We ran LDA on BaAg<sub>5</sub> intermetallic [#216] and found that its calculated energy gap is 0.0 eV.

When rhodium antimonide (RhSb) [#194] is calculated with HSE, the calculated energy gap is 0.0 eV.

When CsRbScInO<sub>4</sub> [#10] is calculated with r²SCAN, the calculated energy gap is 3.4 eV.

We ran HSE on CdAlAsS [R3m] and found that its calculated energy gap is 2.1 eV.

We ran DD-r2SCANH on AlBN2 [P-4m2] (+2% biaxial strain in the (001) plane, other dimensions held) and found that its calculated energy gap is 4.8 eV.

When Pd<sub>2</sub>InAl intermetallic [#123] is calculated with LDA, the calculated energy gap is 0.0 eV.

We ran LDA (VWN) on Au<sub>4</sub>Ag<sub>2</sub>ZnCd intermetallic [#139] (under uniaxial strain of +3% in the [110] direction) and found that its calculated energy gap is 0.0 eV.

We ran PBE0 on AlBP<sub>2</sub> [#160] (pressurized to 2 GPa) and found that its calculated energy gap is 1.9 eV.

We ran evGW0@r2SCAN on potassium nitride (KN<sub>3</sub>) [#166] and found that its calculated energy gap is 7.4 eV.

We ran GGA-PBEsol on sodium thorium arsenide (Na<sub>2</sub>ThAs<sub>2</sub>) [#164] (+2.4% biaxial (11-20) strain at constant perpendicular cell length) and found that its calculated energy gap is 1.2 eV.

We ran HSE on Ga<sub>2</sub>AlSbTe<sub>3</sub> [#8] and found that its calculated energy gap is 0.8 eV.

We ran GW (G0W0 from r2SCAN) on MgSc2SnN4 [I-42m] and found that its calculated energy gap is 3.2 eV.

We ran HSE on strontium niobium oxide (SrNb<sub>2</sub>O<sub>6</sub>) [#12] and found that its calculated energy gap is 5.3 eV. Measurements on SrNb2O6 (P21/c) find a band gap of 4.18 eV (powder, UV-vis diffuse reflectance absorption edge).

When CaC4Se4 [I41/amd] is calculated with AM05, the calculated energy gap is 1.0 eV.

When lithium scandium carbide (LiScC) [#216] (under uniaxial strain of -1% in the [111] direction) is calculated with LDA, the calculated energy gap is 0.9 eV.

We ran HSE on SrLaAgCu intermetallic [#216] and found that its calculated energy gap is 0.0 eV.

We ran SCAN+rVV10 on GaAlS<sub>2</sub>Se [#8] and found that its calculated energy gap is 2.4 eV.

We ran HSE on cesium potassium selenide (CsKSe) [#12] (constrained to the CsTlSe lattice) and found that its calculated energy gap is 2.2 eV.

When Pd<sub>4</sub>Si<sub>3</sub>Ge [#6] is calculated with GGA-PBEsol, the calculated energy gap is 0.0 eV.

We ran HSE on wurtzite MgS and found that its calculated energy gap is 4.6 eV.

We ran GGA-PBEsol on TiMoCu<sub>6</sub> intermetallic [#123] and found that its calculated energy gap is 0.0 eV.

When K<sub>2</sub>PbSe<sub>2</sub>O<sub>8</sub> [#166] (-2.4% biaxial (11-20) strain at constant perpendicular cell length) is calculated with PBEsol+D3, the calculated energy gap is 2.9 eV.

We ran BLYP on TiNb<sub>2</sub> intermetallic [#227] and found that its calculated energy gap is 0.0 eV.

We ran M05-2X on chalcopyrite CuGaSe<sub>2</sub> and found that its calculated energy gap is 4.2 eV. As measured, it has a band gap of 1.7 eV (experimental value quoted from Samanta).